- baddeleyite (zirconia), (0 0 1) slab, 8.0 Å thick: HSE (remark: doubtful: the cells may differ in a second way, such as a distortion that only some of them made, so their differences needn't come from the stated change) computed band gap 5.48 eV; vs experiment: bulk ZrO2 (P21/c): band gap = 5.5 eV
- LaRu2P2 in I4/mmm, (1 0 1) slab, 11.3 Å thick: PBE+rVV10L density of states within about 0.2 eV of the Fermi level 0.710 states/eV per atom
- Ti2SiGeO8 in Immm, substitutional Nb on the Ti site, sublattice concentration 1/6: GGA-PBEsol (remark: doubtful) net spin moment of the cell 0.294 μB, largest spin moment on one atom 0.039 μB
- AgCuS in Cmcm: GGA-PBEsol volume 17.6 Å³ per atom; vs experiment: volume = 18.00 Å³/atom (diffraction)